DFT results

At the PBEsol+D3 level, Ag$_{2}$SiS$_{3}$ in Cc shows a volume of 19.9 Å³ per atom.

At the PET-MAD-S 1.6 (machine-learned potential) level, Ba2Mg2Se3S in Pmm2 shows a volume of 27.9 Å³ per atom.

At the DFT-r2SCAN level, NbYN$_{2}$ in P6$_{3}$/mmc ((0001)-plane biaxial strain: +1.5%) shows a volume of 12.5 Å³ per atom.

At the DFT-PBEsol level, Zn$_{4}$TiZr in F$\bar{4}$3m ((001)-plane biaxial strain: +0.75%) shows a volume of 15.4 Å³ per atom.

According to PET-OMat-S (machine-learned potential), SiGe in Amm2 has a volume of 22.0 Å³ per atom.

At the PET-OMat-S (machine-learned potential) level, Al$_{2}$GaBN$_{4}$ in I$\bar{4}$ (under 2 GPa pressure) shows a volume of 9.5 Å³ per atom.

According to mBEEF, PtLaP in P$\bar{6}$m2 has a volume of 20.8 Å³ per atom.

At the DFT-PBEsol level, Fe6AlGe in P4/mmm shows a volume of 11.6 Å³ per atom.

At the PET-MAD-S 1.6 (machine-learned potential) level, MoSbAs in Cmc2$_{1}$ shows a volume of 19.6 Å³ per atom.

At the DFT-r2SCAN level, Ga$_{2}$Zn$_{3}$Pd$_{3}$Ba$_{3}$Si in Cm shows a volume of 24.2 Å³ per atom.

At the DFT (LDA) level, W$_{3}$Se$_{2}$Te$_{4}$ in P$\bar{6}$m2 (uniaxially strained by -2.4% along [0001]) shows a volume of 22.8 Å³ per atom.

According to TM, CsK$_{2}$Sb (potassium cesium antimonide) in Fm$\bar{3}$m has a volume of 39.0 Å³ per atom.

According to vdW-DF2, TaKP$_{2}$ in I$\bar{4}$2d has a volume of 32.2 Å³ per atom.

At the rigid-ion Morse (force field) level, rock-salt strontia (under 8 GPa pressure) shows a volume of 15.6 Å³ per atom. Measurements on SrO (Fm-3m) at ambient pressure find a volume of 17.18 Å³/atom (diffraction).

According to DFT (LDA), Al$_{3}$CuPt$_{2}$ in P$\bar{3}$m1 has a volume of 13.6 Å³ per atom.

According to HISS+SOC, AlInAsSb in Pmm2 (uniaxially strained by +1.2% along [010]) has a volume of 28.3 Å³ per atom.

At the DFT (LDA) level, cubic Ca$_{3}$PCl$_{3}$ shows a volume of 24.2 Å³ per atom. As measured, it has a volume of 26.22 Å³/atom (diffraction).

According to MACE-MPA-0 (machine-learned potential), La2Ni2GeP in P-6m2 has a volume of 20.5 Å³ per atom.

According to DFT-r2SCAN, TlGa$_{3}$InSb$_{5}$ in R3m has a volume of 31.8 Å³ per atom.

According to BEEF-vdW, AgCdBaGe$_{2}$ in I$\bar{4}$m2 has a volume of 25.3 Å³ per atom.

At the DFT (LDA) level, GaAl3PAs3 in Pmm2 shows a volume of 21.9 Å³ per atom.

According to PET-OMat-S (machine-learned potential), Ti2MoWGe4Si4 in C222 has a volume of 14.7 Å³ per atom.

According to DFT-r2SCAN, SnCaNaK in F$\bar{4}$3m has a volume of 30.7 Å³ per atom.

According to DFT (LDA), ZnGa2SnN4 in Pmm2 has a volume of 12.1 Å³ per atom.

According to DFT-r2SCAN, LaNbO$_{4}$ (lanthanum niobate) in Cmc2$_{1}$ has a volume of 13.7 Å³ per atom. Experiment gives LaNbO4 (C2/c) a volume of 13.85 Å³/atom (diffraction).

At the PET-OMat-S (machine-learned potential) level, Zn$_{3}$LaGe in I4mm shows a volume of 19.8 Å³ per atom.

At the DFT-r2SCAN level, M'-yttrium tantalate in P2/c ((100)-plane biaxial strain: -1%) shows a volume of 12.1 Å³ per atom. Experimentally, unstrained YTaO4 (P2/c) has a volume of 12.21 Å³/atom (diffraction).

According to optB88-vdW, InGaSb2 in R3m has a volume of 33.7 Å³ per atom.

At the DFT-PBEsol level, NaLi2BiBr6 in R-3 (+2.25% biaxial strain in the (0001) plane) shows a volume of 29.5 Å³ per atom.

According to DFT-HSE06, In$_{2}$Er$_{2}$S in R$\bar{3}$m has a volume of 29.2 Å³ per atom.

According to PET-OMat-S+D3(BJ) (machine-learned potential), SnCs$_{2}$Cl$_{4}$I$_{2}$ in I4/mmm has a volume of 35.8 Å³ per atom.

At the DFT-PBEsol level, BiLaO$_{4}$ in I4$_{1}$/a shows a volume of 14.7 Å³ per atom.